Calculated properties

formula	symmetry	case	measured	method	remark	result
GeBi2Te4	-	P substitutional on Te (next to 3 Bi) in a sheet, 1/16 substitution	-	DFT (PBE)	doubtful	net magnetic moment of the simulation cell (spin only) 0.308 μB; maximum spin magnetic moment on a single atom 0.022 μB
orthorhombic InGaAl4P6	C222	-	-	PBE+D3	doubtful: it includes the strain energy of another functional's geometry	heat of formation -0.6 eV atom⁻¹
NaLiTaNbO6	R3	neutral Ta vacancy, 40-atom cell	-	DFT (r2SCAN)	-	theoretical largest eigenvalue gap in the neighborhood of the Fermi level 2.713 eV; theoretical gap between the highest occupied and lowest unoccupied levels 0.000 eV
monoclinic ordered Ge0.5Sn0.5O2	P21/c	neutral interstitial Li atom, 36-atom supercell	-	DFT (PBE)	-	greatest distance moved by any host atom 0.148 Å
rutile germanium(IV) oxide	-	neutral interstitial H atom, 24-atom simulation cell, O-rich chemical potentials	-	MACE-MPA-0 (machine-learned potential)	-	formation enthalpy 0.3 eV
chalcopyrite lithium indium ditelluride	-	(110)-oriented surface, 4.6 Å thick film	-	HSE06@PBE	-	IP 6.0 eV
A15 Mo3Ir	-	-	-	DFT (PBEsol)	-	near-Fermi-level density of states (DOS, window half-width ≈ 0.4 eV) 1.086 states/eV per atom
2H-niobium(IV) selenide	-	-	volume 21.44 Å³/atom (diffraction)	DFT-LDA	-	cell volume per atom 20 Å³ per atom
rhombohedral RhCo	R-3m	(10-10)-oriented surface, 4.5 Å thick film	-	DFT (PBEsol)	-	surface energy σ 2.6 J m-2
rhombohedral MgCdGa4O8	R3m	-	-	DFT (PBEsol)	doubtful: the cell and its end members may not have kept one structure	ΔE_mix vs. R3m MgGa2O4 and R3m CdGa2O4 -0.994 meV atom⁻¹
rhombohedral InTe (indium(II) telluride)	R3m	-	InTe (I4/mcm): formation enthalpy -17.2 kcal/mol (298 K)	r2SCAN+rVV10	doubtful: it includes the strain energy of another functional's geometry	heat of formation -0.4 eV atom⁻¹
trigonal MoSi4C5	P3m1	N substitutional on C (site 3 of 5), 1/20 substitution	-	DFT (PBE)	-	near-Fermi-level density of states (DOS, window half-width ≈ 0.4 eV) 0.256 states/eV per atom